We ran r2SCAN+D3(BJ) on TlInCl₄Br₂ (space group P1) and found that its highest Gamma-point phonon wavenumber of the calculated cell is 262.2 cm^-1 and its formation energy referenced to the Cm phases of TlCl₂Br and InCl₂Br is 0.235 meV/atom.

We ran r²SCAN on the Zr-Cu-Al compound Zr₂CuAl (space group Pmmm) and found that its cell volume per atom is 18.1 Å3/atom.

We ran PET-OMat-S (machine-learned potential) on CsNaHgSe₂ (cesium sodium mercury selenide) (space group I-4m2) (in the CsNaHgTe₂ lattice) (remark: without LO-TO splitting) and found that its highest-frequency Γ mode without LO–TO splitting is 186 cm^-1.

When Cu₂HgGeS₂Te₂ (space group Fmm2) is calculated with PET-MAD-S 1.6 (machine-learned potential), the lowest optical-branch frequency at the BZ center (negative for an imaginary mode) is 26.98 cm^-1.

When rutile vanadium(IV) oxide (at 5 GPa) is calculated with HSE12s, the lowest optical-branch frequency at the BZ center (negative for an imaginary mode) is -90.66 cm^-1.

When TaRuSb (tantalum ruthenium antimonide) (space group F-43m) is calculated with SCAN+rVV10, the theoretical bandgap is 0.83 eV.

We ran MS-PBEl on Sr₂ZnO₃ (strontium zinc oxide) (space group Immm) and found that its m_e* is 0.40 mₑ.

When Mo3IrRuAl3 (space group P3m1) is calculated with PET-OMAD-S (machine-learned potential), the cell volume per atom is 15.3 Å3/atom.

In the lab, CaTiO3 (Pnma) shows a volume of 11.17 Å³/atom (diffraction). We ran HSE on orthorhombic CaTiO3 (space group Pnma) and found that its cell volume per atom is 11.1 Å3/atom.

We ran vdW-DF-cx on ζ′-Au₅Sn and found that its DOS near E_F (about ±0.2 eV) is 0.273 states/eV per atom.

We ran r²SCAN on InAl₂N₃ (indium aluminum nitride) (space group Imm2) (ε_biax = +3.6% in the (001) plane) and found that its energy relative to the unstrained structure is 21.17 meV/atom and its average in-plane stress (tensile positive) is 7.679 GPa.

When Sn3PbSi2 (space group Imm2) (+1.2% biaxial strain in the (100) plane) is calculated with TPSS, the theoretical bandgap is 0.00 eV.

We ran HSE on Li₂NaInCl₆ (lithium sodium indium chloride) (space group R3) and found that its theoretical bandgap is 5.14 eV.

We ran HSE12 on RuPtP (ruthenium platinum phosphide) (space group F-43m) and found that its cell volume per atom is 14.1 Å3/atom.

When Zn2GeTe4 (space group I-42m) (+0.75% uniaxial strain along [100]) is calculated with HSE, the c is 11.51 angstrom, the D_calc is 5.385 g/cm^3, the mean nearest-neighbour distance is 2.619 angstrom, the minimum first-shell distance around Zn is 2.667 angstrom, the maximum distance from Zn to its first-shell neighbors is 2.668 angstrom and the mean ε_trans is -0.202 %.

When the Ta-W-Mo compound Ta₃W₂Mo (space group P3m1) is calculated with GGA-PBEsol, the cell volume per atom is 16.4 Å3/atom.